beta-Ba(OH)2: theory against experiment

### Density
| source | value | notes |
|---|---|---|
| lab | 4.495 g/cm³ | monoclinic |
| r2SCAN+rVV10 | 4.68 g/cm³ | calculated |
| r2SCAN meta-GGA | 4.58 g/cm³ | calculated |

### Volume
| source | value | notes |
|---|---|---|
| lab | 12.65 Å³/atom | 50 K, diffraction |
| lab | 12.54 Å³/atom | 300 K, diffraction |
| lab | 12.40 Å³/atom | 150 K, diffraction |
| r2SCAN meta-GGA | 12.43 Å³/atom | calculated |
| r2SCAN+rVV10 | 12.15 Å³/atom | calculated |

### Formation energy
| source | value | notes |
|---|---|---|
| lab | -946.5 kJ/mol, or -1.962 eV per atom | formation enthalpy |
| r2SCAN meta-GGA | -1.939 eV/atom | calculated |
| r2SCAN+rVV10 | -1.986 eV/atom | calculated |